Computed values

Formula	Space group	Case	experimental value	Theory	Result
Cd4SSeTe2	Pm, no. 6	at 0.5 GPa	-	DFT-PBE	a 6.281 Å; b-axis length 4.466 Å; c-axis length 8.960 Å; crystal density 5.390 g/cm3; average nearest-neighbor distance ⟨dNN⟩ 2.664 Å; shortest Cd–neighbor distance in the first coordination shell 2.568 Å
PdNiSn2	Pmc2_1, no. 26	-	-	DFT-PBEsol	a 3.844 Å; b-axis length 6.217 Å; c-axis length 5.923 Å; crystal density 9.445 g/cm3; average nearest-neighbor distance ⟨dNN⟩ 2.574 Å; shortest Sn–neighbor distance in the first coordination shell 2.547 Å
TaV2CN2	Amm2, no. 38	-1.6% biaxial strain in the (001) plane	-	DFT-r2SCAN	a 2.684 Å; b-axis length 8.413 Å; c-axis length 4.963 Å; crystal density 9.566 g/cm3; average nearest-neighbor distance ⟨dNN⟩ 2.098 Å; shortest Ta–neighbor distance in the first coordination shell 2.149 Å
ZrO2	Pbcn	-	ZrO2 (monoclinic, P21/c): density = 5.65 g/cm³	DFT-PBEsol	a 4.859 Å; b-axis length 5.827 Å; c-axis length 16.07 Å; crystal density 5.397 g/cm3; average nearest-neighbor distance ⟨dNN⟩ 2.076 Å; shortest Zr–neighbor distance in the first coordination shell 2.033 Å
Pb3ZrTi2O9	Pmm2, no. 25	+3% biaxial strain in the (010) plane	-	DFT-r2SCAN	a 4.098 Å; b-axis length 11.59 Å; crystal density 7.484 g/cm3; average nearest-neighbor distance ⟨dNN⟩ 2.020 Å; shortest O–neighbor distance in the first coordination shell 1.744 Å; d_max from O to its first coordination shell 2.099 Å
Hf2ZrSiO8	Cm, no. 8	at 10 GPa	-	DFT-PBE	a 14.16 Å; b-axis length 3.187 Å; c-axis length 6.144 Å; crystal density 7.242 g/cm3; average nearest-neighbor distance ⟨dNN⟩ 1.876 Å; shortest Si–neighbor distance in the first coordination shell 1.662 Å
Mn2Os5B4	Pbam, no. 55	-	-	DFT-PBE	a 8.419 Å; b-axis length 10.08 Å; c-axis length 2.953 Å
tetragonal BaNi2As2	I4/mmm, no. 139	-	a = 4.141, c = 11.642 Å (single crystal, 295 K, single-crystal X-ray diffraction)	DFT-PBEsol	a 4.087 Å; c-axis length 11.64 Å; crystal density 6.910 g/cm3; average nearest-neighbor distance ⟨dNN⟩ 2.546 Å; shortest Ba–neighbor distance in the first coordination shell 3.395 Å; d_max from Ba to its first coordination shell 3.556 Å
LiAlTe2	Amm2, no. 38	-	-	PBE+D3(BJ)	a 3.848 Å; b-axis length 3.786 Å; c-axis length 13.82 Å; crystal density 4.768 g/cm3; average nearest-neighbor distance ⟨dNN⟩ 2.710 Å
IrPtSi2	P2_1/m, no. 11	-1.5% biaxial strain in the (001) plane	-	DFT-PBE	a 5.391 Å; b-axis length 3.526 Å; c-axis length 6.174 Å; crystal density 12.55 g/cm3; average nearest-neighbor distance ⟨dNN⟩ 2.417 Å; shortest Ir–neighbor distance in the first coordination shell 2.403 Å
Mn6AgZnN2	P4/mmm, no. 123	+3% uniaxial strain along [110]	-	DFT (LDA)	a 3.757 Å; c-axis length 7.504 Å; crystal density 8.330 g/cm3; average nearest-neighbor distance ⟨dNN⟩ 2.017 Å; shortest Mn–neighbor distance in the first coordination shell 1.861 Å; d_max from Mn to its first coordination shell 1.891 Å
W3MoS3Se5	P3m1, no. 156	-	-	PBE+D3(BJ)	a 3.231 Å; c-axis length 25.07 Å; crystal density 8.343 g/cm3; average nearest-neighbor distance ⟨dNN⟩ 2.472 Å; shortest Se–neighbor distance in the first coordination shell 2.526 Å; d_max from Se to its first coordination shell 2.534 Å
B2NP	P-6m2, no. 187	-	-	PBE+D3(BJ)	a 2.909 Å; c-axis length 6.629 Å; crystal density 2.277 g/cm3; average nearest-neighbor distance ⟨dNN⟩ 1.679 Å
Hf3Zr3O2	C2	+2% biaxial strain in the (001) plane	-	DFT-PBEsol	a 9.796 Å; b-axis length 5.658 Å; c-axis length 5.044 Å; crystal density 9.991 g/cm3; average nearest-neighbor distance ⟨dNN⟩ 2.245 Å; d_max from O to its first coordination shell 2.279 Å
WReS4	P2_1/m, no. 11	at 2 GPa	-	r²SCAN+D3(BJ)	a 5.657 Å; b-axis length 3.166 Å; c-axis length 11.87 Å; crystal density 7.846 g/cm3; average nearest-neighbor distance ⟨dNN⟩ 2.378 Å; shortest W–neighbor distance in the first coordination shell 2.380 Å
InGa5Al2Se8	P3m1, no. 156	-	-	PBE+D3(BJ)	a 3.790 Å; c-axis length 32.21 Å; crystal density 4.761 g/cm3; average nearest-neighbor distance ⟨dNN⟩ 2.490 Å